DFT results

At the PBE0@PBE level, the (11-20) surface of anti-CdCl2-type Cs2O (space group R-3m) (8.3 Å film) shows a calculated smallest direct gap of 2.803 eV. When bulk Cs2O (R-3m) is measured, the smallest direct gap is 2.2 eV (powder, 4.2 K, optical absorption).
At the HISS level, a nanosheet of S7SeSn3Zr (space group Pm) (1L) shows a calculated smallest direct gap of 2.077 eV and a reciprocal of the direction-averaged inverse hole effective mass of 0.333 m_0.